Computed values

hexagonal Y2BO3Cl3 in P-62m by r2SCANh => volume 14.9 Å³/atom
NaLi2Ba3F9 in P63/mmc by r²SCAN => volume 13.3 Å³/atom
monoclinic MnBeSiO4 in Pc by PBE => density 3.33 g/cm³, energy above competing phases 37 meV/atom, cohesive energy 5.87 eV/atom
cubic BiLiTe2 in Fd-3m by HSE06 with spin-orbit coupling => excess of the least direct gap over the band gap by HSE06 with spin-orbit coupling 0.31 eV, narrowing of HSE06's band gap by spin-orbit coupling 0.90 eV
orthorhombic AgKO2 in Cmcm by r²SCAN => formation energy -0.78 eV/atom
hexagonal PtMgLu in P-62m by r²SCAN => density 10.79 g/cm³, energy above competing phases 12 meV/atom, cohesive energy 4.92 eV/atom, states at Fermi level 0.64 per eV per atom
orthorhombic Fe2Sr2O5 in Fmmm by r2SCAN+U => computed band gap 2.10 eV [observed: Fe2Sr2O5 (Ima2): band gap 2.0 eV (film, optical transmission edge)]
monoclinic FeSbO4 (iron antimonate) in P2/c by r2SCAN+U => largest atomic moment 4.02 μB, magnetisation 0.00 T, lead of parallel spins over the best other order -23 meV per magnetic atom
orthorhombic WSb2O6 in Fmm2 by r2SCAN+D4 => magnetic moment 0.00 μB/atom
monoclinic SOCl4 in Cm by r2SCAN+D4 => formation energy -0.48 eV/atom
KWF7 in Cmcm by r²SCAN => volume 22.3 Å³/atom
cubic Ar2YInF6 in Fm-3m by HSE06 => volume 16.1 Å³/atom
tetragonal RbClO4 (rubidium perchlorate) in I41/amd by PBE => volume 17.9 Å³/atom [observed: RbClO4 (Pnma): volume 16.82 Å³/atom (diffraction)]
monoclinic BaAgC3N3 in P21/m by r²SCAN => volume 20.7 Å³/atom
orthorhombic CuCsS2 in Cmcm, spin polarization neglected by r²SCAN => density 3.06 g/cm³, cohesive energy 3.33 eV/atom
orthorhombic PtVNb2 in Ama2 by PBE => largest atomic moment 0.41 μB, magnetisation 0.08 T, size of the spin polarisation at Fermi level 29 %, lead of parallel spins over the best other order 0.0 meV per magnetic atom